First-principles data

## Cu2ZnGeTe4 (I-42m), -3% uniaxial strain along [110]
hybrid DFT (HSE06) results
calculated min. direct gap: 0.506 eV
strain energy: 5.931 meV atom⁻¹
σ_uniaxial (tensile > 0): -2.293 GPa

## SnTaNbO6 (Cm), +1% biaxial strain in the (001) plane, other dimensions held
hybrid DFT (HSE06) results
remark: doubtful: a control may not isolate what it is meant to, or may not be quite as described
calculated min. direct gap: 3.892 eV

## GaBNP (Pmc21)
hybrid DFT (HSE06) results
calculated min. direct gap: 1.518 eV

## Rb2ZnCl4 (I4/mmm)
hybrid DFT (HSE06) results
calculated min. direct gap: 5.057 eV

## RbH (R3m), on the lattice of CsH
hybrid DFT (HSE06) results
calculated min. direct gap: 3.809 eV
experiment: unstrained RbH (Fm-3m): band gap 4.91 eV (powder, optical transmission)

## In4AlGaP2As4 (Cm), -0.75% biaxial strain in the (001) plane
DFT (PBEsol) results
calculated min. direct gap: 0.208 eV

## NaAgF2 (P21/m), +2% uniaxial strain along [100], other dimensions held
DFT (LDA) results
calculated min. direct gap: 1.107 eV

## Be2Zn2TeSe3 (Pm)
optB88-vdW results
calculated min. direct gap: 1.276 eV

## ScGeSbSe4 (R3m)
rVV10 results
calculated min. direct gap: 0.249 eV

## Ba2MgV2O8 (R-3m)
hybrid DFT (HSE06) results
calculated min. direct gap: 5.501 eV

## alpha-SnS (Pnma)
r2SCAN+rVV10 results
calculated min. direct gap: 1.270 eV
experiment: smallest direct gap 1.39 eV (alpha-SnS, orthorhombic Pnma, single crystal, 27 K, spectroscopic ellipsometry)

## HfZrSi2O8 (I-4), +2.4% biaxial strain in the (001) plane
hybrid DFT (HSE06) results
calculated min. direct gap: 6.033 eV

## InGaAl4P2As4 (Cm), +2% biaxial strain in the (100) plane
LC-ωPBE results
calculated min. direct gap: 6.718 eV

## AuC2N3 (Cmcm), -2.4% biaxial strain in the (001) plane
TASK results
calculated min. direct gap: 3.538 eV

## Cd2SnSiP4 (I-42m), on the lattice of Cd2SnSiAs4
DFT (r2SCAN) results
remark: doubtful: the gap is so narrow that the bands may be crossed or inverted
calculated min. direct gap: 0.042 eV

## CaMgPt2O6 (R3)
DFT (PBEsol) results
calculated min. direct gap: 1.116 eV